First-principles data

hexagonal FeGa (#191) by DFT-LDA -> density of states within about 0.2 eV of the Fermi energy 0.614 states/eV per atom, near-EF spin polarization -6.97 %, maximum spin magnetic moment on a single atom 1.603 Bohr magnetons
rhombohedral ordered Sc0.25In0.25Al0.5N (#166) by B3LYP -> calculated band gap 3.10 eV
monoclinic CaOCl (#12) by r²SCAN+D3(BJ) -> calculated band gap 3.48 eV
trigonal ordered Rb0.5Na0.5AgSe (#164) by MS-PBEl -> enthalpy of formation -0.64 eV per atom
cubic TaFeNiAl (#216), keeping the TaFeIrAl lattice by DFT (r2SCAN) -> density of states within about 0.2 eV of the Fermi energy 0.251 states/eV per atom, average Fermi velocity 3.375 10⁵ m/s, near-EF spin polarization 70.98 %, maximum spin magnetic moment on a single atom 1.606 Bohr magnetons
ZnIn2O4 (R3m) by r²SCAN+D3(BJ) (remark: without LO-TO splitting) -> highest phonon wavenumber at q = 0 (without LO–TO splitting) 654 cm^-1
Hf2RuNi (P4/mmm), on the lattice of Hf2RuRh by hybrid DFT (HSE06) -> density of states within about 0.2 eV of the Fermi energy 0.539 states/eV per atom, average Fermi velocity 4.930 10⁵ m/s
monoclinic CuAg2C3N3Se2S (#8) by DFT (PBEsol) -> V/N 21.5 Å³/atom
Sn5SSe2Te2 (R3m) by PET-OMat-S (machine-learned potential) -> C11 63.16 GPa, C12 23.94 GPa, C13 22.03 GPa, C33 33.35 GPa, C44 -43.03 GPa
rhombohedral KRhSe2 (#160), (0001) plane strained biaxially by -1.5% by PET-OMAD-S (machine-learned potential) -> minimum optical phonon frequency ω_min at the Γ point (imaginary modes negative) 97.37 cm^-1
hexagonal Ta2PtAl3 (#194) by EAM (force field) (remark: doubtful: it relaxed to a cell whose proportions differ from the given one's by over 8%) -> C44 21.68 GPa, ν (Hill average) 0.403, longitudinal acoustic velocity (polycrystalline average) 4.041 km/s, vt (polycrystal) 1.627 km/s, Debye characteristic temperature from elastic data 213.9 K
monoclinic ordered Al0.25Ga0.75P0.5Sb0.5 (#5) by DFT (r2SCAN) (remark: without LO-TO splitting) -> highest phonon wavenumber at q = 0 (without LO–TO splitting) 422 cm^-1
In2AlN3 (P-3m1), +0.8% biaxial strain in the (0001) plane by HSEsol -> calculated band gap 2.06 eV
rhombohedral calcium nitride bromide (Ca2NBr) (#160) by GW (G0W0 from r²SCAN) -> calculated lowest direct bandgap 3.739 eV
LiCdTeI (R3m) by DFT (r2SCAN) -> mean phonon thermal conductivity κph at a temperature of 300 K 2.768 W/(m K), in-plane (⊥ c) lattice thermal conductivity at room temperature 3.091 W/(m K), κL,c(300 K) 2.122 W/(m K), isotropic average of the lattice thermal conductivity tensor at room temperature in the absence of isotopic disorder 2.787 W/(m K)
rhombohedral ordered AlAs0.5Sb0.5 (#160), +0.5% strain applied along the [11-20] axis by DFT (r2SCAN) -> V/N 26.2 Å³/atom
Pd2Ag2Al (I4/mmm) by PET-MAD-S 1.6 (machine-learned potential) -> C44 63.07 GPa, ν (Hill average) 0.328, longitudinal acoustic velocity (polycrystalline average) 4.212 km/s, vt (polycrystal) 2.131 km/s, Debye characteristic temperature from elastic data 284.6 K
Cs2Ge2BrCl5 (Cm) by DFT (r2SCAN) -> mean distance d_avg of the 6 nearest atoms from the Ge site 2.794 Å
monoclinic CaY2F8 (#12) by DFT (r2SCAN) -> V/N 15.5 Å³/atom
tetragonal ordered Cd0.4Zn0.6Te (#119) by hybrid DFT (HSE06) -> calculated lowest direct bandgap 1.853 eV; vs experiment: Cd0.4Zn0.6Te (alloy, zinc blende, F-43m): optical gap 1.7 eV (film, direct; thermally evaporated, annealed at 400 C in Ar, UV-VIS-NIR spectroscopy)
monoclinic AgPbBr3 (#6), (001) plane strained biaxially by +2.4% by DFT-LDA -> calculated band gap 1.88 eV
cubic CsRbKSb (#216) by PET-MAD-S 1.6+D3(BJ) (machine-learned potential) -> incompressibility 15 GPa
rhombohedral CsRbHCl (#160), (0001) plane strained biaxially by +1.6% by WC -> calculated band gap 3.24 eV
orthorhombic Ga2NSb (#26), +1.2% strain applied along the [100] axis by DFT (r2SCAN) (remark: without LO-TO splitting) -> highest phonon wavenumber at q = 0 (without LO–TO splitting) 566 cm^-1
zinc blende Si0.5Ge0.5 (#216), +3.6% [001] uniaxial strain, lateral dimensions fixed by DFT (PBEsol) (remark: without LO-TO splitting) -> highest phonon wavenumber at q = 0 (without LO–TO splitting) 396 cm^-1; vs experiment: Si0.5Ge0.5 (diamond-type random alloy, Fd-3m): highest zone-centre phonon 490 cm⁻¹ (film, 300 K, Raman scattering)
hexagonal LaCuIn (#194) by DFT (r2SCAN) (remark: doubtful: it relaxed to a cell whose proportions differ from the given one's by over 8%) -> ρλ perpendicular to the c-axis 20.10 10⁻¹⁶ Ω m², product of resistivity and electron mean free path along the c direction 8.391 10⁻¹⁶ Ω m², ν (Hill average) 0.328, longitudinal acoustic velocity (polycrystalline average) 3.552 km/s, vt (polycrystal) 1.797 km/s, Debye characteristic temperature from elastic data 205.8 K
rhombohedral Ca2CuPt3 (#166) by PET-OMat-S (machine-learned potential) -> Hill shear modulus 49.62 GPa, E_Hill 129.8 GPa, maximum zone-centre vibrational frequency of the computational cell 231.6 cm^-1, ν (Hill average) 0.308, longitudinal acoustic velocity (polycrystalline average) 4.047 km/s, vt (polycrystal) 2.131 km/s
rhombohedral SrPd2Ga (#166) by DFT (r2SCAN) -> enthalpy of formation -0.74 eV per atom
monoclinic Ti2NbV2Fe (#12), (100) plane strained biaxially by -3% by DFT (r2SCAN) (remark: doubtful: the average over energy may be far from the value at the Fermi level itself, and can even change the other way) -> density of states within about 0.2 eV of the Fermi energy 0.824 states/eV per atom
tetragonal Mg5Ni (#123) by PET-OMat-S (machine-learned potential) -> minimum optical phonon frequency ω_min at the Γ point (imaginary modes negative) 94.87 cm^-1
half-Heusler NaMgP (F-43m) by DFT-LDA -> enthalpy of formation -0.57 eV per atom
Cd4Se3O (P-43m) by DFT (r2SCAN) (remark: doubtful: the gap is so narrow that the bands may be inverted) -> CBM effective mass 0.04 m0